We ran PBE+D3(BJ) on Se5S [C2] and found that its harmonic mean of the directional hole effective masses is 0.262 m_0. We ran revPBE on ordered HfVSi1.5Ge0.5 [Pm] (under biaxial strain of +2.4% in the (001) plane) and found that its DOS within ~0.2 eV of E_F is 0.604 states/eV per atom. When AlInO3 [R-3c] is calculated with MACE-MPA-0 (machine-learned potential) (remark: without LO-TO splitting), the highest optical phonon frequency at Γ is 667 cm⁻¹. When tetradymite-type Sb2SeTe2 (under biaxial strain of -0.8% in the (0001) plane) is calculated with PET-OMat-S+D3(BJ) (machine-learned potential), the V/N is 29.8 A^3/atom. In experiments on unstrained Sb2SeTe2 (R-3m), the volume is 30.32 Å³/atom (302 K, diffraction). When TiNbGe4 [F222] is calculated with DFT-PBE, the unit-cell edge length a is 5.053 angstrom, the b-axis lattice constant is 8.700 angstrom, the lattice parameter c is 8.886 angstrom, the crystal density is 7.333 g/cm³, the mean NN distance is 2.650 angstrom and the shortest bond length from Nb to its first coordination sphere is 2.669 angstrom. We ran DFT-PBEsol on N2Na2Th [P-3] (pressurized to 6 GPa) and found that its harmonic mean of the directional hole effective masses is 1.031 m_0. When AgBaGeLiSe4 [I-4] (under uniaxial strain of +3% in the [001] direction) is calculated with optB88-vdW, the theoretical minimum direct band gap is 0.753 eV. We ran DFT-PBEsol on Cu3MgO4 [P3m1] and found that its crystal density is 5.131 g/cm³, its mean NN distance is 1.929 angstrom, its unit-cell edge length a is 3.171 angstrom, its lattice parameter c is 10.37 angstrom and its Cu-site bond length averaged over the 4 nearest neighbours is 1.942 angstrom. When Al3As2Ga3N3P [P31m] is calculated with PET-OMat-S (machine-learned potential), the VRH shear modulus G is 45.82 GPa, the E_VRH is 117.4 GPa, the C11 is 138.7 GPa, the C12 is 54.17 GPa, the C13 is 53.18 GPa and the C33 is 220.4 GPa. We ran DFT-r2SCAN on ordered Sn0.5Si0.5Ge2Pb [Amm2] (+1.5% (010) biaxial strain, out-of-plane dimension fixed) and found that its mean NN distance is 2.582 angstrom, its shortest bond length from Sn to its first coordination sphere is 2.643 angstrom and its longest center-to-vertex distance in the Sn coordination polyhedron is 2.683 angstrom. We ran DFT-PBE on AlInN3Y [C2/m] and found that its harmonic mean of the directional hole effective masses is 0.603 m_0. When Ce2GaSb4As [I4mm] (-2.4% biaxial strain in the (001) plane) is calculated with DFT-PBEsol, the theoretical band gap E_g is 0.00 eV. When Al2As2GaP [P3m1] (under biaxial strain of +1.5% in the (0001) plane) is calculated with DFT-PBE, the theoretical minimum direct band gap is 0.860 eV. When Cu3IrZr4 [P4/mmm] is calculated with DFT-r2SCAN (remark: doubtful: it includes the strain energy of another functional's geometry), the E_f is -0.33 eV per atom. When cubic perovskite BaO3Zr is calculated with DFT-PBE, the V/N is 15.2 A^3/atom. Experimentally, it has a volume of 14.73 Å³/atom (diffraction). We ran PET-OMAD-S (machine-learned potential) on ordered SrZr0.5Ti0.5O3 [I4/m] (pressurized to 2 GPa) and found that its V/N is 12.5 A^3/atom. When ScBiAl2O6 [R3] is calculated with GW (G₀W₀@PBE), the theoretical minimum direct band gap is 4.436 eV. When Si2TiV [Cmmm] (cell parameters taken from HfTiSi2) is calculated with WC, the DOS within ~0.2 eV of E_F is 0.863 states/eV per atom. We ran WC on Y4MgZnSe8 [F-43m] (at 2 GPa) and found that its theoretical band gap E_g is 0.58 eV. When Al6AsN5 [P3m1] is calculated with SevenNet-0 (machine-learned potential) (remark: doubtful: it relaxed to a cell whose proportions differ from the given one's by over 8%; without LO-TO splitting), the highest optical phonon frequency at Γ is 746 cm⁻¹. When low cristobalite (O2Si) is calculated with PBEsol+D3(BJ), the V/N is 12.0 A^3/atom. Experimentally, it has a volume of 14.27 Å³/atom (diffraction). When ClNa [Fm-3m] (cell parameters taken from NaBr) is calculated with DFT-PBEsol, the static k value is 11.7. When unstrained ClNa (Fm-3m) is measured, the static permittivity is 5.62 (static). We ran DFT-PBE on Au2CuSn3 [Cmc21] and found that its DOS within ~0.4 eV of E_F is 0.372 states/eV per atom. We ran MACE-MPA-0+D3(BJ) (machine-learned potential) on LaScSi2O7 [C2] and found that its VRH shear modulus G is 58.78 GPa, its E_VRH is 154.1 GPa, its Poisson's ratio (Voigt–Reuss–Hill average) is 0.311, its longitudinal acoustic velocity (polycrystalline average) is 7.186 km/s, its S-wave velocity of the polycrystalline material is 3.764 km/s and its Debye temperature (elastic) is 535.7 K.